First-principles data

Q: What does GGA-PBEsol give for layered hexagonal MgMoN2 (at 8 GPa)?
A: The computed band gap is 0.80 eV.

Q: What does GGA-PBEsol give for LuPtSb (No. 216) (in the LuNiSb lattice)?
A: The computed smallest direct gap is 1.105 eV.

Q: What does BLYP give for LiPt (No. 187)?
A: The computed band gap is 0.00 eV.

Experiment gives unstrained Rb (bcc, Im-3m) a = 5.605 Å. Experiment gives unstrained Rb (cubic, Im-3m) a density of 1.53 g/cm³.
Task: estimate the GGA-PBEsol result for bcc Rb (+0.8% isotropic strain within the (111) plane).
Answer: lattice constant a 5.593 Å, density 1.623 g/cm³, mean distance to the nearest neighbour 4.800 Å, shortest distance from Rb to its first shell of neighbours 4.800 Å, longest distance from Rb to its first shell of neighbours 4.858 Å and strain normal to the (111) plane -0.545 %

Experimentally, La2O3 (Ia-3) at ambient pressure has a volume of 18.62 Å³/atom (diffraction).
Q: What does PBEsol+D3(BJ) give for hexagonal La2O3 (P-3m1) (at 5 GPa)?
A: The volume is 15.0 Å³/atom.

Experimentally, OsO2 (P42/mnm) at ambient pressure has a highest zone-centre phonon of 726 cm⁻¹ (single crystal, polarized Raman).
Q: What does PET-OMAD-S (machine-learned potential) give for rutile OsO2 (at 7.5 GPa) (remark: without LO-TO splitting)?
A: The highest zone-center phonon frequency is 765 cm-1.

Q: What does GGA-PBEsol give for ordered Sc0.75Al0.25N (No. 139) (-1% isotropic strain within the (001) plane)?
A: The lattice constant a is 4.360 Å, the lattice constant c is 8.747 Å, the density is 4.352 g/cm³, the mean distance to the nearest neighbour is 2.153 Å, the shortest distance from N to its first shell of neighbours is 2.107 Å and the longest distance from N to its first shell of neighbours is 2.267 Å.

Task: estimate the AM05 result for Nb3TaN4 (P-6m2).
Answer: density of states within about 0.2 eV of the Fermi level 0.193 states/eV per atom

Task: estimate the LDA result for L10 NiCu (P4/mmm).
Answer: mean Fermi velocity 3.096 10⁵ m/s

Q: What does GGA-PBEsol give for B2 TiRu (Pm-3m) (+1% biaxial strain in the (001) plane)?
A: The resistivity times mean free path, ρλ (in the basal plane) is 14.96 10⁻¹⁶ Ω m², the resistivity times mean free path, ρλ (along c) is 14.70 10⁻¹⁶ Ω m², the energy relative to the unstrained cell is 4.248 meV/atom and the mean in-plane stress, positive in tension is 4.723 GPa.

Experiment gives HfN (Fm-3m) a plasma energy of 8.01 eV (film, 295 K, Drude-Lorentz fit to published optical spectra).
Q: What does LDA give for rocksalt HfN (No. 225) (at 20 GPa)?
A: The density of states within about 0.2 eV of the Fermi level is 0.273 states/eV per atom, the mean Fermi velocity is 11.89 10⁵ m/s, the Drude plasma energy (mean over directions) is 9.910 eV and the resistivity times mean free path, ρλ (mean over directions) is 6.156 10⁻¹⁶ Ω m².

Q: What does PBEsol+D3(BJ) give for Na2Zn (No. 140) (in the Na2Au lattice)?
A: The density of states within about 0.2 eV of the Fermi level is 0.370 states/eV per atom.

Q: What does optB88-vdW give for TaRuCo2 (No. 123)?
A: The density of states within about 0.2 eV of the Fermi level is 1.054 states/eV per atom and the mean Fermi velocity is 3.216 10⁵ m/s.

Task: estimate the GGA-PBEsol result for antifluorite Na2S (Fm-3m) (+2% biaxial strain in the (001) plane).
Answer: shear modulus (Hill average) 17.67 GPa, Young's modulus (Hill average) 43.31 GPa, energy relative to the unstrained cell 3.089 meV/atom, mean in-plane stress, positive in tension 1.192 GPa and Poisson's ratio (Hill average) 0.226

Q: What does GGA-PBEsol give for B2 MgAg (No. 221) (+3% isotropic strain within the (001) plane) (remark: doubtful: the k-mesh, or the interpolation on it, may be too coarse; without LO-TO splitting)?
A: The highest zone-center phonon frequency is 199 cm-1.

Q: What does LDA give for TaVN2 (No. 187)?
A: The formation energy is -1.58 eV/atom.